| crystal | space group | system | method | result | expt. |
|---|---|---|---|---|---|
| MnP-type nickel monosilicide | - | -1.2% (100) biaxial strain | DFT (PBE) | cell length a 5.212 angstrom; b lattice parameter 3.349 angstrom; length of lattice vector c 5.536 angstrom; D_calc 5.966 g/cc; mean nearest-neighbour distance 2.285 angstrom; minimum first-shell distance around Si 2.285 angstrom | NiSi (orthorhombic Pnma): a = 5.186, b = 3.331 Å (Pnma setting, powder XRD, on the paper's own axes); unstrained NiSi (B31 (MnP type), Pnma): density 5.86 g/cm³ |
| tetragonal KFe2As2 | I4/mmm, No. 139 | - | DFT (PBEsol) | cell length a 3.688 angstrom; length of lattice vector c 13.86 angstrom; D_calc 5.296 g/cc; mean nearest-neighbour distance 2.513 angstrom | a = 3.842 Å |
| orthorhombic Cu3AsS4 | Pmn2_1, No. 31 | -1.6% (001) biaxial strain | r2SCAN meta-GGA | cell length a 7.253 angstrom; b lattice parameter 6.301 angstrom; length of lattice vector c 6.180 angstrom; D_calc 4.630 g/cc; mean nearest-neighbour distance 2.239 angstrom; minimum first-shell distance around S 2.217 angstrom | Cu3AsS4 (Pmn21): a = 7.413, b = 6.44, c = 6.158 Å (diffraction, on the paper's own axes); unstrained Cu3AsS4 (enargite, Pmn21): density 4.37 g/cm³ |
| monoclinic manganese(II) chloride | C2/m, No. 12 | - | rVV10 | cell length a 6.382 angstrom; b lattice parameter 3.693 angstrom; length of lattice vector c 6.156 angstrom; D_calc 3.070 g/cc; mean nearest-neighbour distance 2.548 angstrom; lattice angle β of the conventional cell 110.3 degrees | MnCl2 (scacchite, R-3m): density 2.98 g/cm³ (specific gravity) |
| hcp lutetium | - | - | DFT (PBEsol) | cell length a 3.448 angstrom; length of lattice vector c 5.346 angstrom; D_calc 10.56 g/cc; mean nearest-neighbour distance 3.333 angstrom | a = 3.505 Å (hcp), density 9.84 g/cm³ (hexagonal, 298 K) |
| rhombohedral Pb3ZnTe4 | R-3m, No. 166 | at a pressure of 6 GPa | DFT (PBEsol) | cell length a 4.243 angstrom; length of lattice vector c 42.52 angstrom; D_calc 8.996 g/cc; mean nearest-neighbour distance 2.988 angstrom; average nearest-neighbor distance at the 6-coordinate Te site 3.028 angstrom | - |
| tetragonal dihafnium nitride | P4_2/mnm, No. 136 | +2% (001) biaxial strain | DFT (PBEsol) | cell length a 5.393 angstrom; length of lattice vector c 3.190 angstrom; D_calc 13.28 g/cc; mean nearest-neighbour distance 2.225 angstrom; minimum first-shell distance around Hf 2.225 angstrom; distance from Hf to its farthest first-shell neighbor 2.262 angstrom | - |
| orthorhombic lanthanum aluminate | Imma, No. 74 | - | DFT (PBE) | cell length a 5.396 angstrom; b lattice parameter 7.622 angstrom; length of lattice vector c 5.419 angstrom; D_calc 6.374 g/cc; mean nearest-neighbour distance 2.030 angstrom; min. NN distance for Al 1.921 angstrom | LaAlO3 (perovskite, R-3c): density 6.532 g/cm³ (from unit-cell volume) |
| L12 MnNi3 | Pm-3m, No. 221 | - | DFT (PBEsol) | cell length a 3.505 angstrom; D_calc 8.912 g/cc; mean nearest-neighbour distance 2.478 angstrom | a = 3.58 Å (cP4) |
| tetragonal ordered PbS0.5Se0.5 | P4/nmm, No. 129 | -0.75% (001) biaxial strain | r2SCAN meta-GGA | cell length a 4.266 angstrom; length of lattice vector c 12.19 angstrom; D_calc 7.864 g/cc; mean nearest-neighbour distance 2.988 angstrom; minimum first-shell distance around S 2.959 angstrom; distance from S to its farthest first-shell neighbor 3.019 angstrom | - |
| orthorhombic ordered SnCdSe1.5Te0.5 | Pmmm, No. 47 | - | DFT (PBE) | cell length a 4.248 angstrom; b lattice parameter 5.935 angstrom; length of lattice vector c 8.552 angstrom; D_calc 6.368 g/cc; mean nearest-neighbour distance 2.948 angstrom; minimum first-shell distance around Sn 2.927 angstrom | - |
| titanium dioxide(B) | C2/m, No. 12 | at a pressure of 6 GPa | DFT (PBE) | cell length a 12.14 angstrom; b lattice parameter 3.721 angstrom; length of lattice vector c 6.551 angstrom; D_calc 3.750 g/cc; mean nearest-neighbour distance 1.847 angstrom; minimum first-shell distance around O 1.763 angstrom | TiO2 (C2/m): a = 12.179, b = 3.741, c = 6.525 Å (powder, diffraction, on the paper's own axes); TiO2 (TiO2(B), monoclinic, C2/m) at ambient pressure: density 3.73 g/cm³ |
| tetragonal SnWO5 | I4mm, No. 107 | at a pressure of 10 GPa | DFT (PBE) | cell length a 5.306 angstrom; length of lattice vector c 8.644 angstrom; D_calc 5.220 g/cc; mean nearest-neighbour distance 1.840 angstrom; average nearest-neighbor distance at the 5-coordinate Sn site 1.956 angstrom | - |
| HfNbGe4 | F222 | - | DFT (PBE) | cell length a 5.163 angstrom; b lattice parameter 8.832 angstrom; length of lattice vector c 9.039 angstrom; D_calc 9.056 g/cc; mean nearest-neighbour distance 2.693 angstrom; minimum first-shell distance around Ge 2.681 angstrom | - |
| orthorhombic ordered W0.5Mo0.5O3 | Pmm2, No. 25 | uniaxial strain ∥ [100]: +3% | DFT (PBE) | cell length a 3.893 angstrom; b lattice parameter 7.488 angstrom; length of lattice vector c 4.021 angstrom; D_calc 5.325 g/cc; mean nearest-neighbour distance 1.828 angstrom; minimum first-shell distance around W 1.752 angstrom | - |
| tetragonal tin(IV) fluoride | I4/mmm, No. 139 | at a pressure of 2 GPa | r²SCAN+D3(BJ) | cell length a 4.050 angstrom; D_calc 5.261 g/cc; mean nearest-neighbour distance 1.949 angstrom | SnF4 (SnF4 type, I4/mmm) at ambient pressure: a = 4.048, c = 7.93 Å; SnF4 (tetragonal, I4/mmm) at ambient pressure: density 4.78 g/cm³ |
| orthorhombic CrCoP | Pmn2_1, No. 31 | - | DFT (PBE) | cell length a 3.520 angstrom; b lattice parameter 5.708 angstrom; length of lattice vector c 6.697 angstrom | - |
| trigonal AgCuAl | P3m1, No. 156 | - | DFT (PBEsol) | cell length a 2.808 angstrom; length of lattice vector c 6.387 angstrom; D_calc 7.554 g/cc; mean nearest-neighbour distance 2.598 angstrom | - |
| orthorhombic AuCuSn2 | Pnnm, No. 58 | uniaxial strain ∥ [001]: -1% | DFT (PBE) | cell length a 5.331 angstrom; b lattice parameter 7.462 angstrom; length of lattice vector c 4.349 angstrom; D_calc 9.560 g/cc; mean nearest-neighbour distance 2.719 angstrom; minimum first-shell distance around Au 2.665 angstrom | - |
| orthorhombic OsPAs | Pmn2_1, No. 31 | at a pressure of 2 GPa | DFT (PBE) | cell length a 2.983 angstrom; b lattice parameter 5.298 angstrom; length of lattice vector c 6.075 angstrom; D_calc 10.24 g/cc; mean nearest-neighbour distance 2.354 angstrom; minimum first-shell distance around Os 2.340 angstrom | - |
| GaAlSb2 | P3m1 | +0.75% uniaxial strain along [11-20] | DFT (PBEsol) | cell length a 4.328 angstrom; length of lattice vector c 21.38 angstrom; D_calc 4.864 g/cc; mean nearest-neighbour distance 2.656 angstrom; minimum first-shell distance around Al 2.658 angstrom; distance from Al to its farthest first-shell neighbor 2.682 angstrom | - |
| BiVSe4 | P-6m2 | - | PBE+D3(BJ) | cell length a 3.503 angstrom; length of lattice vector c 12.96 angstrom; D_calc 6.942 g/cc; mean nearest-neighbour distance 2.713 angstrom; minimum first-shell distance around Bi 2.883 angstrom; distance from Bi to its farthest first-shell neighbor 2.883 angstrom | - |
| triclinic Ca5Fe2V3O14 | P1, No. 1 | - | PBE+U | cell length a 5.560 angstrom; b lattice parameter 5.644 angstrom; length of lattice vector c 11.23 angstrom | - |
| orthorhombic MnFePd3Ni3 | Pmmm, No. 47 | at a pressure of 1.5 GPa | DFT (PBEsol) | cell length a 3.650 angstrom; b lattice parameter 3.685 angstrom; length of lattice vector c 7.399 angstrom; D_calc 10.11 g/cc; mean nearest-neighbour distance 2.539 angstrom; minimum first-shell distance around Pd 2.532 angstrom | - |
| chalcopyrite-type zinc germanium phosphide | - | - | DFT (PBE) | cell length a 5.496 angstrom; length of lattice vector c 10.83 angstrom; D_calc 4.059 g/cc; mean nearest-neighbour distance 2.363 angstrom | a = 5.46, c = 10.71 Å (chalcopyrite, 298 K), density 4.17 g/cm³ (chalcopyrite) |
| rhombohedral ordered In0.5Ga0.5As0.5Sb0.5 | R3m, No. 160 | -3% (0001) biaxial strain | DFT (PBE) | cell length a 4.254 angstrom; length of lattice vector c 22.07 angstrom; D_calc 5.490 g/cc; mean nearest-neighbour distance 2.622 angstrom; minimum first-shell distance around As 2.568 angstrom; distance from As to its farthest first-shell neighbor 2.664 angstrom | - |
| hexagonal ordered Zr0.5Ti0.5N | P-6m2, No. 187 | -0.75% (0001) biaxial strain | DFT (PBEsol) | cell length a 3.025 angstrom; length of lattice vector c 5.274 angstrom; D_calc 6.638 g/cc; mean nearest-neighbour distance 2.168 angstrom; minimum first-shell distance around N 2.146 angstrom; distance from N to its farthest first-shell neighbor 2.232 angstrom | - |
| HfZrTi2Si8 | Cm | at 2 GPa | DFT (PBE) | cell length a 7.205 angstrom; b lattice parameter 7.215 angstrom; length of lattice vector c 7.268 angstrom; D_calc 5.355 g/cc; mean nearest-neighbour distance 2.528 angstrom; minimum first-shell distance around Zr 2.674 angstrom | - |
| GeSiO4 | Imm2 | at 5 GPa | r2SCAN meta-GGA | cell length a 5.386 angstrom; b lattice parameter 7.965 angstrom; length of lattice vector c 9.151 angstrom; D_calc 2.787 g/cc; mean nearest-neighbour distance 1.624 angstrom; minimum first-shell distance around O 1.585 angstrom | - |
| tetragonal ordered PbSnSe1.5S0.5 | I4/mmm, No. 139 | at a pressure of 0.5 GPa | r2SCAN meta-GGA | cell length a 6.032 angstrom; length of lattice vector c 12.09 angstrom; D_calc 6.952 g/cc; mean nearest-neighbour distance 2.988 angstrom; minimum first-shell distance around S 2.941 angstrom; distance from S to its farthest first-shell neighbor 3.016 angstrom | - |
| LiRhF6 | R-3 | - | DFT (PBE) | cell length a 5.196 angstrom; length of lattice vector c 13.61 angstrom; D_calc 3.504 g/cc; mean nearest-neighbour distance 1.909 angstrom | a = 5.02, c = 13.559 Å (diffraction) |
| HfZrTi2O8 | I-4 | +0.5% biaxial strain in the (001) plane | DFT (PBE) | cell length a 5.009 angstrom; length of lattice vector c 10.49 angstrom; D_calc 6.226 g/cc; mean nearest-neighbour distance 1.911 angstrom; minimum first-shell distance around Hf 2.149 angstrom; distance from Hf to its farthest first-shell neighbor 2.265 angstrom | - |